{"formula": "SrMg3Cu", "sg": "P2_1/m", "case": "neutral missing copper atom, 60-atom supercell, elemental reference states", "xc": "r²SCAN", "energy of formation [eV]": 0.49}
{"formula": "Ir2PdSn4", "sg": "R-3m", "case": "(10-11) surface, 7.2 Å film", "xc": "HSE06", "calculated VBM–CBM gap [eV]": 0.00}
{"formula": "Sc6NiGa2", "sg": "P-62m", "case": "neutral scandium self-interstitial, calculated in a cell of 27 atoms", "xc": "r²SCAN", "remark": "doubtful: a missing or small moment may come from starting with too little spin, or none", "near-Fermi-level density of states (DOS, window half-width ≈ 0.4 eV) [states/eV per atom]": 0.935, "spin polarization around the Fermi energy [%]": 4.22, "total spin moment per cell [Bohr magnetons]": 0.822, "maximum local spin moment [Bohr magnetons]": 0.348}
{"formula": "Ge2PtSe2Te2", "sg": "C2/m", "case": "freestanding sheet, 2-layer-thick film", "xc": "r2SCAN+D3(BJ)", "ionisation energy [eV]": 5.45}
{"formula": "MgSnN2", "sg": "I-42d", "case": "(110) surface, 5.1 Å film", "xc": "PBEsol", "surface energy γ [J/m^2]": 1.75}
{"formula": "Pd3Ni3Ag2AuIn6", "sg": "R3", "xc": "r²SCAN", "atomic volume [Å^3/atom]": 18.0}
{"formula": "CaTlI3", "sg": "P2_1/m", "case": "freestanding sheet, 1L nanosheet", "xc": "HISS+SOC", "calculated VBM–CBM gap [eV]": 3.84}
{"formula": "Ag4Cu3", "sg": "C2/m", "case": "(001) surface, 15.1 Å film", "xc": "r²SCAN", "mean nearest-neighbour (NN) spacing [Å]": 2.584, "height difference between the highest and lowest nuclei in the film [Å]": 13.46, "minimum atomic pair distance r_min [Å]": 2.477}
{"formula": "ordered Mg0.25Hg0.25Zn0.5Te", "sg": "I-4", "case": "gallium substitutional on zinc (site 1 of 2), 1-in-8 replacement", "xc": "DSH", "remark": "doubtful", "total spin moment per cell [Bohr magnetons]": 1}
{"formula": "LaY5Bi6 (010)", "sg": "C2/m", "case": "6.7 Å thick film", "xc": "optB88-vdW", "E_vac − E_F [eV]": 4.01}
{"formula": "NbMoS2Se2", "sg": "Pm", "xc": "v2-sregTM", "near-Fermi-level density of states (DOS, window half-width ≈ 0.4 eV) [states/eV per atom]": 0.368}
{"formula": "Al3BP3As", "sg": "Pmm2", "case": "(100) surface, 9.2 Å film", "xc": "r²SCAN", "CBM depth below vacuum [eV]": 4.92}
{"formula": "chromium(V) fluoride", "sg": "C2/c", "xc": "r2SCAN+rVV10", "maximum local spin moment [Bohr magnetons]": 0.883}
{"formula": "Sr3Ag8Sn", "sg": "Cm", "case": "neutral argon interstitial, calculated in a cell of 36 atoms", "xc": "r²SCAN", "near-Fermi-level density of states (DOS, window half-width ≈ 0.4 eV) [states/eV per atom]": 0.382}
{"formula": "stannite CCdTS", "case": "mercury substitutional on cadmium, 1-in-4 replacement", "xc": "LDA", "remark": "doubtful: it includes the strain energy of another functional's geometry", "substitutional energy [eV]": 0.75}
{"formula": "ordered VMoGe1.5Si2.5", "sg": "Amm2", "case": "zirconium substitutional on vanadium (next to 3 Ge and 7 Si), 1-in-6 replacement", "xc": "PBEsol", "near-Fermi-level density of states (DOS, window half-width ≈ 0.4 eV) [states/eV per atom]": 0.350}
{"formula": "strontium orthogermanate", "sg": "P2_1/c", "xc": "HSE06", "average nearest-neighbor distance around Ge (CN = 4) [Å]": 1.756}
{"formula": "Sr3Au4Cu2 (110)", "sg": "C2/m", "case": "8.3 Å thick film", "xc": "HSE06", "E_vac − E_F [eV]": 2.94}
{"formula": "silver zinc phosphate", "sg": "I-4", "xc": "HSE06", "cell length a [Å]": 5.157, "lattice parameter c [Å]": 7.609, "density [g cm⁻³]": 4.401, "mean nearest-neighbour (NN) spacing [Å]": 1.723, "minimum atomic pair distance r_min [Å]": 1.540}
{"formula": "Sc3NiGa3Si2", "sg": "P31m", "case": "neutral antisite gallium on the silicon sublattice, 27-atom supercell, elemental reference states", "xc": "PET-OMat-S (machine-learned potential)", "energy of formation [eV]": 0.12}
{"formula": "ordered PbSnSe1.25S0.25Te0.5", "sg": "Fmm2", "xc": "AM05", "remark": "doubtful: it includes the strain energy of another functional's geometry", "formation energy referenced to the Pmm2 phases of Pb2Sn2S3Te and Pb2Sn2Se3Te [meV per atom]": -2.882}
{"formula": "Ca3Au8Si3", "sg": "P-1", "case": "palladium substitutional on gold (site 4 of 4), 1-in-16 replacement", "xc": "WC", "near-Fermi-level density of states (DOS, window half-width ≈ 0.4 eV) [states/eV per atom]": 0.365}
{"formula": "Cs2LuAgF6 (110)", "sg": "Fm-3m", "case": "6.4 Å thick film", "xc": "HSE06", "calculated minimum direct band gap [eV]": 5.093}
{"formula": "Ga2AlAs3", "sg": "Cc", "xc": "PBEsol", "lowest zone-center optical phonon frequency (negative if imaginary) [cm⁻¹]": 57.29}
{"formula": "Pb6S4SeTe", "sg": "Cm", "case": "neutral missing lead atom (next to 5 S), 36-atom supercell, elemental reference states", "xc": "vdW-DF", "remark": "doubtful: it includes the strain energy of another functional's geometry", "energy of formation [eV]": 2.17}
{"formula": "CoSnF6", "sg": "R-3", "case": "(10-10) surface, 4.5 Å film", "xc": "PBEsol+DMFT", "largest lasting magnetic moment of any d shell in the paramagnetic regime [Bohr magnetons]": 2.930, "largest instantaneous d-electron local moment [Bohr magnetons]": 2.942}
{"formula": "U2Rh2In", "sg": "P4/mbm", "case": "(100) surface, 7.5 Å film", "xc": "PBEsol", "calculated VBM–CBM gap [eV]": 0.00, "lab value": "bulk U2Rh2In (P4/mbm): band gap = 0 eV (a metal, no gap)"}
{"formula": "Ca4GaSb", "sg": "P4/mmm", "case": "neutral missing antimony atom, calculated in a cell of 24 atoms", "xc": "HSE06", "near-Fermi-level density of states (DOS, window half-width ≈ 0.4 eV) [states/eV per atom]": 0.283}
{"formula": "Ba2MgPd4In3", "sg": "C222", "case": "La substituting for Ba, 1 in 6", "xc": "HSE06", "substitutional energy [eV]": -0.36}
{"formula": "HfSnS3Se", "sg": "Imm2", "xc": "PBEsol", "K_0 [GPa]": 38}
{"formula": "Ba2CaNbO6 (010)", "sg": "C2/m", "case": "8.9 Å thick film", "xc": "r²SCAN", "mean nearest-neighbour (NN) spacing [Å]": 2.154, "height difference between the highest and lowest nuclei in the film [Å]": 8.364, "minimum atomic pair distance r_min [Å]": 1.864}
{"formula": "Y5Sb3", "sg": "P6_3/mcm", "case": "neutral missing yttrium atom (15-fold site), Sb-rich environment, 32 atoms per supercell", "xc": "PET-OMAD-S (machine-learned potential)", "energy of formation [eV]": 0.54}